Compound	Symmetry	Case	Method	Remark	Result	measured
beta-H2NiO2	-	initial symmetry P-3m1	r2SCAN+rVV10	-	bulk modulus 78 GPa	bulk modulus 88 GPa
ordered Si0.5Ge0.5	#51	-	HSE	-	calculated band gap 0.95 eV	Si0.5Ge0.5 (alloy, amorphous): optical gap 1.43 eV (film, hydrogenated a-Si,Ge:H, about 50 at.% Ge, magnetron sputtered, Tauc plot)
ordered GaAs0.5Sb0.5	#26	+2% [100] uniaxial strain, lateral dimensions fixed	GGA-PBE	-	energy relative to the unstrained cell 2.854 meV/atom; uniaxial stress, positive in tension 1.796 GPa	-
ordered Hf0.5Zr0.5N	#12	+3% axial strain in the [001] direction	GGA-PBE	-	longest distance from N to its first shell of neighbours 2.363 Å; mean transverse strain -0.577 %	-
ordered WSe1.5S0.5	#8	(100) biaxial strain, ε = -1.5%	PBE+D3(BJ)	doubtful	mean electron effective mass 0.44 electron masses	-
C1 Ge1 Nb1 Sn1	#25	-	PET-OMat-S (machine-learned potential)	doubtful: it relaxed to a cell whose proportions differ from the given one's by over 8%; without LO-TO splitting	highest zone-center phonon frequency 582 cm⁻¹	-
wurtzite AlSb	P63mc	-	RPBE+D3	-	lowest optical phonon at the zone centre (negative if imaginary) 46.73 cm⁻¹	-
Fe1 In1 O3	#194	(0001) biaxial strain, ε = -2%	GGA-PBEsol	-	volume 10.9 Å³ per atom	unstrained Fe1 In1 O3 (P63/mmc): volume 11.67 Å³/atom (296 K, diffraction)
half-Heusler ScNiBi	F-43m	-2.4% biaxial strain in the (001) plane	GGA-PBE	-	density 8.790 g/cm³; mean distance to the nearest neighbour 2.678 Å; shortest distance from Bi to its first shell of neighbours 2.678 Å; longest distance from Bi to its first shell of neighbours 2.678 Å; strain normal to the (001) plane 1.567 %	-
Mo6 Sb1 Te8	#148	-	r²SCAN	doubtful: it includes the strain energy of another functional's geometry	formation energy -0.18 eV per atom	-
zincblende hafnium monocarbide	#216	P = 12 GPa	rev-vdW-DF2	-	volume 14.8 Å³ per atom	-
Ge1 Hf2	#140	-	GGA-PBE	-	lattice constant a 6.632 Å; lattice constant c 5.326 Å; density 12.18 g/cm³; mean distance to the nearest neighbour 2.780 Å; shortest distance from Hf to its first shell of neighbours 2.838 Å; longest distance from Hf to its first shell of neighbours 3.545 Å	a = 6.58, c = 5.37 Å (CuAl2 type)